PET-OMat-S (machine-learned potential) gives cubic perovskite KNiF3 [Pm-3m] (-2.4% uniaxial strain along [110]) a volume per atom of 13.3 Å³/atom.
optB88-vdW gives Sn2S3Se [#156] (biaxial ε∥ = +0.5%, (0001) plane) a strain energy per atom of 0.479 meV atom⁻¹ and a mean in-plane stress (negative in compression) of 0.619 GPa.
PBEsol predicts that a sheet of BiGaTe3 has an average distance from each atom to its closest neighbor of 2.733 Å, an out-of-plane distance between the outermost atoms of 4.360 Å, an a of 4.116 Å, a length of lattice vector b of 24.43 Å and an average distance from the Ga site to the atoms in its nearest-neighbour shell of 2.720 Å.
PET-MAD-S 1.6 (machine-learned potential) gives Sn3SiGe4 [#156] (+2% uniaxial deformation along [0001]) a volume per atom of 27.3 Å³/atom.
GFN1-xTB (tight binding) gives WMoSSe3 [#156] (remark: doubtful: it relaxed to a cell whose proportions differ from the given one's by over 8%) a volume per atom of 18.7 Å³/atom.
PBEsol predicts that SnSi4 [Cm] (+2.4% biaxial strain in the (001) plane) has a volume per atom of 23.5 Å³/atom.
rVV10 gives MoAsBr [P-6m2] (on the lattice of MoPBr) a density of states within about 0.2 eV of the Fermi energy of 0.959 states/eV per atom.
PBE gives an ultrathin sheet of Hf3SeS5 a calculated bandgap of 1.08 eV.
PET-MAD-S 1.6 (machine-learned potential) predicts that double perovskite Cs2CuBiCl6 [Fm-3m] has an E_form of -1.56 eV atom⁻¹.
MACE-MPA-0 (machine-learned potential) predicts that Ti3Co3GeSi2 [#189] (+2% uniaxial deformation along [1-100]) has a strain energy per atom of 2.497 meV atom⁻¹ and a longitudinal stress in uniaxial tension (+) or compression (−) of 2.959 GPa.
HSEsol gives Zr2TiCrN4 [#10] a largest on-site spin moment of 2.332 μ_B.
PET-OMat-S (machine-learned potential) gives CoPdAuIn [F-43m] (at 4 GPa) a volume per atom of 16.0 Å³/atom.
PBE gives MgZn2S2Se [#156] (pressure: 1 GPa) a volume per atom of 21.9 Å³/atom.
LDA (VWN) predicts that Mo3ReS8 [#187] (remark: doubtful) has a largest on-site spin moment of 0.000 μ_B.
LDA gives LiPbAs [#131] a density of states within about 0.2 eV of the Fermi energy of 0.227 states/eV per atom.
PBEsol predicts that VNb2TaO8 [#6] (+4.5% [010]/[100] shear strain) has a calculated bandgap of 0.00 eV.
PBE predicts that Ba3HfTi2O9 [#8] has an effective mass of electrons of 0.67 m0.
PBE predicts that MgY2Te4 [#187] (biaxial ε∥ = -1%, (0001) plane) has an effective mass of electrons of 1.03 m0.
AM05 predicts that TaV3C4 [Pm-3m] has a volume per atom of 9.4 Å³/atom.
PET-OMAD-S (machine-learned potential) gives Si5GeP8 [#6] an E_form of 0.02 eV atom⁻¹.
HSE06@PBE predicts that calcite-type InBO3 has a calculated lowest direct band-gap energy E_dir of 4.769 eV.
LDA gives L10 AuCu (biaxial ε∥ = -0.5%, (001) plane) a volume per atom of 13.8 Å³/atom. Experimentally, unstrained AuCu (P4/mmm) has a volume of 14.39 Å³/atom (diffraction).
PET-OMat-S (machine-learned potential) gives Mo2Pt4NiSi5 [#6] a volume per atom of 14.9 Å³/atom.
r2SCAN predicts that Al4HfZrC5 [#160] (+3% (0001) biaxial strain, out-of-plane dimension fixed) has a calculated bandgap of 0.00 eV.